With PBEsol, we obtain for an In-on-Te substitution in monoclinic KTeOF3 (space group P21) (12.5% In substitution) an a of 5.976 Å, a lattice constant b of 4.780 Å, a unit-cell parameter c of 7.798 Å, an avg. dopant–NN distance (4 neighbors) of 2.046 Å and a change in average atomic volume of -0.446 %.

With r2SCAN, we obtain for an Y-on-La substitution in tetragonal La2Cu3Ga4Al (space group P-4m2) (1 of 8 replaced) an a of 4.209 Å, a unit-cell parameter c of 10.46 Å, an avg. dopant–NN distance (16 neighbors) of 3.257 Å and a change in average atomic volume of -1.022 %.

With r2SCAN, we obtain for trigonal Al4AsSb3 (space group P3m1) an a of 4.269 Å and a unit-cell parameter c of 14.08 Å.

Calculations on MnFe (space group R-3m) with PBEsol yield an a of 2.425 Å, a unit-cell parameter c of 11.91 Å, a ρ_calc of 9.102 g cm⁻³, a mean nearest-neighbour distance of 2.425 Å and a shortest interatomic distance d_min of 2.425 Å.

With r2SCAN, we obtain for an In-on-Zn substitution (site 4 of 5) in monoclinic MgZn5S4Se2 (space group Cm) (1 of 10 replaced) an a of 20.67 Å, a lattice constant b of 3.927 Å, a unit-cell parameter c of 6.459 Å, an avg. dopant–NN distance (4 neighbors) of 2.663 Å and a change in average atomic volume of 3.351 %.

Calculations on InGa3Se4Te2 (space group Cm) with r2SCAN yield an a of 13.26 Å, a lattice constant b of 4.056 Å and a unit-cell parameter c of 11.88 Å.

With r2SCAN, we obtain for P substituting for Se (site 2 of 2) in Sc4Se3S (space group Cmmm) (1 in 12) an a of 7.647 Å, a lattice constant b of 10.79 Å, a unit-cell parameter c of 3.805 Å, an avg. dopant–NN distance (6 neighbors) of 2.566 Å and a change in average atomic volume of -0.523 %.

With r2SCAN, we obtain for a Ca-on-Nb substitution in rhombohedral perovskite potassium niobium oxide (1 of 7 replaced) an a of 5.785 Å, a unit-cell parameter c of 7.146 Å, an avg. dopant–NN distance (6 neighbors) of 2.267 Å and a change in average atomic volume of 6.125 %.

Calculations on As substituting for S (site 5 of 8) in MoV3S8 (space group P1) (1 in 16) with rVV10 yield an a of 3.232 Å, a lattice constant b of 5.608 Å, a unit-cell parameter c of 11.97 Å, an avg. dopant–NN distance (3 neighbors) of 2.533 Å and a change in average atomic volume of -0.037 %.

Calculations on tetragonal SmTiGe (space group I4/mmm) with PBEsol yield an a of 4.015 Å, a unit-cell parameter c of 15.92 Å, a ρ_calc of 7.011 g cm⁻³, a mean nearest-neighbour distance of 2.811 Å and a shortest interatomic distance d_min of 2.708 Å. When it is measured, a = 4.079, c = 15.502 Å (diffraction).

Calculations on orthorhombic MoPt5 (space group Cmmm) with r2SCAN yield an a of 3.907 Å, a lattice constant b of 11.88 Å, a unit-cell parameter c of 3.955 Å, a ρ_calc of 19.38 g cm⁻³, a mean nearest-neighbour distance of 2.734 Å and a shortest interatomic distance d_min of 2.718 Å.

With r2SCAN, we obtain for Zn substituting for Sn in U2Ru2Sn (space group P4/mbm) (1 in 6) an a of 7.494 Å, a unit-cell parameter c of 3.467 Å, an avg. dopant–NN distance (4 neighbors) of 2.860 Å and a change in average atomic volume of -0.858 %.